Cu3Si in Cmmm
functional: DFT (r2SCAN)
Drude plasma energy: 7.9 eV
RMS Fermi speed: 1.01 ×10⁶ m/s
N(EF) for both spins: 0.27 per eV per atom
λe-ph: 0.35
transport electron-phonon coupling constant: 0.38
phonon energy at which the cumulative transport electron-phonon coupling reaches half its total: 19 meV

rock-salt NbC
functional: DFT (r2SCAN)
Drude plasma energy: 7.7 eV
RMS Fermi speed: 0.85 ×10⁶ m/s
N(EF) for both spins: 0.35 per eV per atom
λe-ph: 1.00
transport electron-phonon coupling constant: 1.34
phonon energy at which the cumulative transport electron-phonon coupling reaches half its total: 19 meV
measured: electron–phonon coupling constant = 0.61

S1 Si1 Zr1 in P4/nmm, No. 129
functional: DFT (r2SCAN)
Drude plasma energy: 2.5 eV
RMS Fermi speed: 0.61 ×10⁶ m/s
N(EF) for both spins: 0.11 per eV per atom
λe-ph: 0.11
transport electron-phonon coupling constant: 0.12
phonon energy at which the cumulative transport electron-phonon coupling reaches half its total: 32 meV
measured: plasma energy = 1.08 eV (along c, 295 K, polarised reflectivity)

Hf2 Ir1 V3 in R3̄m, No. 166
functional: PBEsol+SOC
ωp (E ∥ a): 3.0 eV
Drude plasma energy ħω_p in the c direction: 3.3 eV

Ge3 Ni2 Y3 in Cmcm, No. 63
functional: DFT (r2SCAN)
Drude plasma energy: 2.7 eV
RMS Fermi speed: 0.42 ×10⁶ m/s
logarithmic average phonon frequency ω_log: 16 meV
Allen–Dynes root-mean-square phonon frequency ω2: 17 meV
product λ⟨ω²⟩ of electron-phonon coupling strength and mean-square phonon energy: 84 meV²
energy below which phonons contribute 50% of the EPC constant λ: 15 meV

As1 La5 Te4 in I4/mmm, No. 139
functional: DFT (r2SCAN)
ωp (E ∥ a): 4.2 eV
Drude plasma energy ħω_p in the c direction: 3.1 eV

La1 Ni2 P2 in I4/mmm, No. 139
functional: DFT (r2SCAN)
ωp (E ∥ a): 4.3 eV
Drude plasma energy ħω_p in the c direction: 4.9 eV

C4 Hf1 Zr3 in Pm3̄m, No. 221
functional: DFT (r2SCAN)
Drude plasma energy: 3.1 eV
RMS Fermi speed: 0.64 ×10⁶ m/s
N(EF) for both spins: 0.12 per eV per atom
λe-ph: 0.18
transport electron-phonon coupling constant: 0.20
phonon energy at which the cumulative transport electron-phonon coupling reaches half its total: 55 meV

Al3 Ru2 in I4/mmm, No. 139
functional: DFT (r2SCAN)
Drude plasma energy: 4.4 eV
RMS Fermi speed: 0.66 ×10⁶ m/s
N(EF) for both spins: 0.23 per eV per atom
λe-ph: 0.17
transport electron-phonon coupling constant: 0.16
phonon energy at which the cumulative transport electron-phonon coupling reaches half its total: 22 meV

Al9 Ca2 Sr3 in R3̄m, No. 166
functional: DFT (r2SCAN)
Drude plasma energy: 3.2 eV
RMS Fermi speed: 0.52 ×10⁶ m/s
logarithmic average phonon frequency ω_log: 21 meV
Allen–Dynes root-mean-square phonon frequency ω2: 24 meV
product λ⟨ω²⟩ of electron-phonon coupling strength and mean-square phonon energy: 180 meV²
energy below which phonons contribute 50% of the EPC constant λ: 23 meV

α-PdBi₂ in C2/m, No. 12
functional: DFT (r2SCAN)
Drude plasma energy: 4.8 eV
RMS Fermi speed: 0.79 ×10⁶ m/s
logarithmic average phonon frequency ω_log: 7.1 meV
Allen–Dynes root-mean-square phonon frequency ω2: 8.5 meV
product λ⟨ω²⟩ of electron-phonon coupling strength and mean-square phonon energy: 41 meV²
energy below which phonons contribute 50% of the EPC constant λ: 7.4 meV

NbPt2 in Immm
functional: PBEsol+SOC
ωp (E ∥ a): 8.0 eV
plasma frequency along the b axis: 5.5 eV
Drude plasma energy ħω_p in the c direction: 3.3 eV